Calculated properties

chalcopyrite AgGaSe$_2$ [No. 122] | r2SCAN+rVV10 | magnetic moment 0.00 μB/atom
orthorhombic CsNb$_2$Cl$_7$ [No. 43] | HSE06 hybrid DFT | volume 28.9 Å³/atom
MnFe2Cl7 [P-1], transition: Curie | r2SCAN+rVV10 fit to orders | Curie-Weiss temperature by the fit to orders -189 K
Mn3RhPt4 [Cmmm] | r2SCAN meta-GGA | density 14.88 g/cm³ | energy above competing phases 22 meV/atom | cohesive energy 5.32 eV/atom | states at Fermi level 0.59 per eV per atom
YMn2As2 [I4/mmm] | r2SCAN meta-GGA | volume 19.0 Å³/atom
triclinic Ca$_2$Ni$_3$F$_{15}$ [No. 1] | r2SCAN+U | magnetic moment 0.05 μB/atom
BaH(BH4) [Pmmn] | HSE06 hybrid DFT | computed least direct gap 4.45 eV
monoclinic Sr$_3$UO$_6$ [No. 14] | r2SCANh | volume 16.1 Å³/atom [expt.: volume = 16.09 Å³/atom (diffraction)]
rhombohedral NiPd [No. 166] | r2SCAN meta-GGA | formation energy 0.03 eV/atom
CrTiF6 [R-3] | HSE06 hybrid DFT | computed least direct gap 2.61 eV
tetragonal NaZrSb [No. 129] | r2SCAN meta-GGA | largest atomic moment 0.16 μB | magnetisation 0.05 T | size of the spin polarisation at Fermi level 7 % | lead of parallel spins over the best other order 4 meV per magnetic atom
rhombohedral KAgPdBr$_6$ [No. 146] | HSE06 hybrid DFT | computed least direct gap 1.25 eV